We ran r²SCAN on double perovskite cesium sodium iron chloride (remark: the highest polar mode's) and found that its TO phonon at Γ is 245 cm⁻¹.

In experiments on CuSO4 (Pnma), the ordered moment is 0.8 μB (CuSO4 type, for Cu, neutron diffraction). We ran r2SCAN+rVV10 on CuSO4 (Pnma) and found that its spin moment of Cu is 0.71 μB.

When ScF3 (Pm-3m) is measured, the volume is 16.15 Å³/atom (300 K, diffraction). When ScF3 (Pm-3m) is calculated with rVV10, the volume is 17 Å³ per atom.

As measured, CuInS2 (I-42d) has a volume of 21.22 Å³/atom (diffraction). We ran r2SCAN0 on roquesite (copper indium sulfide) and found that its volume is 21 Å³ per atom.

We ran revPBE on monoclinic KSi$_{2}$P$_{3}$ (C2/c) and found that its lattice constant a is 10.289 Å, its lattice constant b is 10.288 Å, its lattice constant c is 21.703 Å and its cell angle β is 96.80 degrees.

Measurements on CdTeO3 (Pnma) find a = 7.458, b = 14.522, c = 11.046 Å (293 K, diffraction, on the paper's own axes). When β-cadmium tellurite is calculated with r2SCANh, the lattice constant a is 7.487 Å, the lattice constant b is 14.534 Å and the lattice constant c is 11.054 Å.

As measured, LaRu4P12 (Im-3) has a bulk modulus of 170 GPa (synchrotron powder XRD in diamond anvil cell to 10 GPa). We ran HSE on filled skutterudite LaRu$_{4}$P$_{12}$ and found that its bulk modulus is 185 GPa.

Measurements on VOCl (Pmmn) find a = 3.77, b = 3.297, c = 7.907 Å (orthorhombic Pmmn, paramagnetic, 150 K, neutron powder diffraction, on the paper's own axes). When orthorhombic vanadium(III) oxychloride (Pmmn) is calculated with MS2, the lattice constant a is 3.319 Å, the lattice constant b is 3.766 Å and the lattice constant c is 8.438 Å.

We ran r²SCAN on CsGdHgSe3 (Cmcm) and found that its formation energy is -1.4 eV per atom.

As measured, MnFe2O4 (Fd-3m) has a static permittivity of 15 (jacobsite, mineral, radio to microwave frequency). We ran B3LYP on spinel manganese ferrite (Fd-3m) and found that its static dielectric constant is 24.

When TlAgTe2 (I-4m2) is measured, the volume is 29.23 Å³/atom (diffraction). We ran r2SCAN+rVV10 on TlAgTe2 (I-4m2) and found that its volume is 29 Å³ per atom.

When tetragonal Na$_{2}$Ti$_{2}$Sb$_{2}$O (I4/mmm) is calculated with BEEF-vdW (remark: in its own antiferromagnetic order), the net magnetic moment is 0.0 μB per atom.

We ran r2SCAN+D4 on rhombohedral nickel subsulfide and found that its net magnetic moment is 0.0 μB per atom.

As measured, NdB6 (Pm-3m) has a = 4.127 Å (CaB6 type). We ran GGA-PBEsol on cubic neodymium hexaboride (Pm-3m) and found that its lattice constant a is 4.109 Å.

When tetragonal europium(II) tungstate (I4$_{1}$/a) is calculated with HSE, the spin moment of Eu is 6.81 μB and the spin moment of W is 0.01 μB.

In the lab, La2O3 (P-3m1) shows a bulk modulus of 102 GPa (powder, high-pressure X-ray diffraction). We ran revPBE, Reuss's bound, as under hydrostatic pressure on hexagonal lanthanum oxide and found that its bulk modulus is 103 GPa.

We ran r2SCAN+U on red bronze KMo$_{3}$O$_{9}$ and found that its spin moment of Mo is 0.18 μB.

Experimentally, Rh2O3 (III, Pbca) has a band gap of 1.2 eV. When Rh2O3 (R-3c) (on the r2SCAN structure) is calculated with LC-ωPBE, the calculated least direct gap is 8.48 eV.

Measurements on KBr (Fm-3m) find a zone-centre TO phonon of 113 cm⁻¹ (infrared reflectivity oscillator fit). We ran r2SCAN0 on rock salt potassium bromide and found that its TO phonon at Γ is 116 cm⁻¹.

Experiment gives CdCr2Se4 (Fd-3m) a = 10.755 Å (spinel). We ran rVV10 on spinel cadmium chromium selenide and found that its lattice constant a is 10.926 Å.

When monoclinic KSb$_{5}$S$_{8}$ (Pc) is calculated with optB88-vdW, the formation energy is -0.5 eV per atom.

As measured, CdCr2O4 (Fd-3m) has a highest zone-centre phonon of 647 cm⁻¹ (cubic spinel, single crystal, 290 K, Raman scattering). When spinel cadmium chromite is calculated with PBE+D3 (remark: without LO-TO splitting), the highest zone-center phonon frequency is 659 cm⁻¹.

Experimentally, ScAg (Pm-3m) has a volume of 19.86 Å³/atom (diffraction). When CsCl-type ScAg is calculated with r2SCAN0, the volume is 20 Å³ per atom.

We ran r²SCAN on orthorhombic CsCeCdSe$_{3}$ (Cmcm) (remark: in its own antiferromagnetic order) and found that its net magnetic moment is 0.0 μB per atom.